Computed values

trigonal GaIn2As2Sb in No. 156 / DFT-PBE / volume: 30 Å³/atom
tetragonal yttrium scandium germanide YScGe in No. 139 / PET-OMat-S (machine-learned potential) / elastic constant C44: 41.35 GPa
YScInN3 in P3m1 / HSEsol / calculated band gap: 2.2 eV
monoclinic AlBN2 in No. 8, +4.5% [010] uniaxial strain / DFT-PBEsol / electron effective mass: 0.79 m_e
yttrium chloride YCl3, two-dimensional crystal / PBE0@PBE / ionization potential: 9.8 eV
monoclinic Hf6CN3 in No. 6, (100) biaxial strain, ε = -1.5% / DFT-PBEsol / density of states within about 0.2 eV of the Fermi level: 0.509 states/eV per atom / energy relative to the unstrained cell: 10.39 meV/atom / mean in-plane stress, positive in tension: -8.158 GPa
Pt2Si in P63/mmc, at 3 GPa / DFT-PBEsol / density of states within about 0.2 eV of the Fermi level: 0.401 states/eV per atom
CrS2 in I-42d / DFT (LDA) / magnetic moment: 0.7 μB/atom
orthorhombic scandium indium nitride Sc3InN4 in No. 65 / GW (G0W0 from PBE) / calculated band gap: 1.7 eV
trigonal scandium gallium nitride Sc2GaN3 in No. 164, (0001) biaxial strain, ε = -1% / PET-OMAD-S (machine-learned potential) / volume: 10 Å³/atom
cubic perovskite TiPbO3, Pmmm initial structure / PBE+U / volume: 13 Å³/atom [experimental value: TiPbO3 (P4mm): volume = 12.63 Å³/atom (diffraction)]
monoclinic BaSiF6 in No. 10, with the lattice vectors of BaTiF6 / DFT-r2SCAN / mean distance to the nearest neighbour: 1.998 Å / mean distance from the Si site to its 8 nearest neighbours: 2.029 Å